Simulation summary

Calculations on CaMn2O7V2 [Cmc21] with DFT (r2SCAN) yield a magnetic moment of 0.0 Bohr magnetons per atom.
With DFT (r2SCAN), we obtain for Ba2HfO6Ru [P4/mmm] ((001) biaxial strain, ε = +0.8%) (remark: not the ground state) a magnetic moment of 0.2 Bohr magnetons per atom.
In the lab, MnPt3 (Pm-3m) shows a saturation moment per atom of 1.01 μB. With DFT-LDA, we obtain for L12 MnPt3 a magnetic moment of 1.0 Bohr magnetons per atom.
With DFT (PBE), we obtain for MnTe2Zn [Cm] ((010) biaxial strain, ε = +1.5%) a magnetic moment of 0.0 Bohr magnetons per atom.
Calculations on Br2Fe2O5Sr3 [I4/mmm] ((001) biaxial strain, ε = +1.5%) with optB88-vdW (remark: not the ground state) yield a magnetic moment of 0.7 Bohr magnetons per atom.
With DFT-LDA, we obtain for Cr2SbTe [P-6m2] ((0001) biaxial strain, ε = -2.4%) a magnetic moment of 1.6 Bohr magnetons per atom.
With DFT (r2SCAN), we obtain for Cl4CuK2 [P4/mmm] (remark: not the ground state) a magnetic moment of 0.1 Bohr magnetons per atom.
Calculations on FeNiPt2 [Pmmm] with DFT (PBEsol) yield a magnetic moment of 1.0 Bohr magnetons per atom.